DFT results

HfZrGe2O8 (space group I-4); SevenNet-0 (machine-learned potential); V/N: 10.7 Å³/atom
Al3 Pt1 Ru4 Ti2 (space group R3m), +1.5% uniaxial strain along [0001]; r2SCAN+rVV10; V/N: 13.9 Å³/atom
cotunnite HfO2, -1.5% biaxial strain in the (100) plane; DFT (r2SCAN); V/N: 9.6 Å³/atom; vs measured: unstrained HfO2 (P21/c): volume = 11.53 Å³/atom (diffraction)
Bi2 Ge1 S2 Te2 (space group R3m); rVV10; V/N: 29.0 Å³/atom
ordered GaTe0.25Se0.5S0.25 (space group P3m1); PBE+D3(BJ); V/N: 25.1 Å³/atom
B2 PdCu (space group Pm-3m); LAK; V/N: 14.3 Å³/atom; vs measured: volume = 13.34 Å³/atom (diffraction)
ordered Cd0.5Zn0.5Se (space group P3m1); DFT (PBE); V/N: 26.5 Å³/atom
cubic perovskite CsCdF3; SevenNet-0 (machine-learned potential); V/N: 19.1 Å³/atom
O4 Ta1 Ti1 (space group Cmmm); CHGNet 0.3.0 (machine-learned potential); V/N: 11.5 Å³/atom
Bi3 Li2 Na1 S6 (space group C2/m), +1.5% biaxial strain in the (010) plane; DFT (r2SCAN); V/N: 22.9 Å³/atom
Mo1 O5 Zr1 (space group Pm), -2% biaxial strain in the (010) plane; MACE-MPA-0 (machine-learned potential); V/N: 14.1 Å³/atom
Sn2ZrTiO6 (space group P4mm), at 2 GPa; DFT (PBEsol); V/N: 13.2 Å³/atom
ordered Hf0.6Zr0.4N (space group C2/m), -3% uniaxial strain along [100]; DFT (r2SCAN); V/N: 11.6 Å³/atom
CdSnPSb (space group R3m), at 4 GPa; SevenNet-0 (machine-learned potential) (remark: doubtful: it relaxed to a cell whose proportions differ from the given one's by over 8%); V/N: 28.3 Å³/atom
ordered In0.5Al0.5P0.5Sb0.5 (space group Pmm2), at 2 GPa; DFT (PBEsol); V/N: 21.0 Å³/atom
Rh5B4 (space group P63/mmc), +2.4% biaxial strain in the (10-10) plane; DFT (PBEsol); V/N: 10.8 Å³/atom; vs measured: unstrained Rh5B4 (P63/mmc): volume = 10.72 Å³/atom (diffraction)
Cd2SSe (space group R3m), +1.5% biaxial strain in the (0001) plane; Stillinger-Weber (force field); V/N: 26.8 Å³/atom
Ge11 Sn1 (space group P3m1); DFT (PBE); V/N: 24.9 Å³/atom
Pb7 S4 Se3 (space group R-3m), +0.75% uniaxial strain along [0001]; PET-OMat-S (machine-learned potential); V/N: 28.4 Å³/atom
H2 Na2 O1 Se1 (space group Pm); DFT-LDA; V/N: 14.5 Å³/atom
B4 Cr3 Lu1 O12 (space group R32); PBE+U; V/N: 10.0 Å³/atom
Au1 La2 Zn1 (space group P4/mmm); DFT (PBEsol); V/N: 25.4 Å³/atom
N2 Si1 Zn1 (space group P-6m2), at 3 GPa; rev-vdW-DF2; V/N: 11.5 Å³/atom
Ga1 N2 Y1 (space group I41/amd); DFT (PBE); V/N: 12.7 Å³/atom